Simulation summary

At the r2SCAN level, Hf2ZrNi9 (P4/mmm) shows an atomic volume of 12.7 Å³ per atom.
At the r2SCAN level, La2NiTiS5 (Cmc21) shows an atomic volume of 20.2 Å³ per atom.
At the r2SCAN+U+rVV10 level, TlWOCl4 (C2/m) shows an atomic volume of 23.3 Å³ per atom.
According to r2SCAN+rVV10, BaNiUSe3 (Cmcm) has an atomic volume of 25.1 Å³ per atom.
At the r2SCAN level, SrPt2Zn3 (P6/mmm) shows an atomic volume of 18.4 Å³ per atom.
According to r2SCAN, La2Pt8As (Amm2) has an atomic volume of 19.0 Å³ per atom.
At the r2SCAN level, Al2O3 (C2/m) shows an atomic volume of 11.0 Å³ per atom. Experimentally, it has a volume of 9.37 Å³/atom (diffraction).
At the r2SCAN level, V6MoGe (Cmmm) shows an atomic volume of 13.5 Å³ per atom.
According to r2SCAN, Ag3(PO4)2 (P2_1/c) has an atomic volume of 13.2 Å³ per atom.
According to r2SCAN, Rh2ZnIn (P4/mmm) has an atomic volume of 14.8 Å³ per atom.
According to r2SCAN, Sr3Al2TaO9 (P-3m1) has an atomic volume of 11.6 Å³ per atom.
According to r2SCAN, Y2Zn6Al (C2/m) has an atomic volume of 17.8 Å³ per atom.
At the r2SCAN+rVV10 level, RbNa2ScI6 (R3) shows an atomic volume of 39.8 Å³ per atom.
At the r2SCAN level, Sc2Cu2Zn15 (R-3m) shows an atomic volume of 14.6 Å³ per atom.
According to r2SCAN, TlCuBr2F (P4/mmm) has an atomic volume of 22.1 Å³ per atom.
At the r2SCAN+rVV10 level, Ca(BC4N4)2·3H2O (P-1) shows an atomic volume of 13.5 Å³ per atom.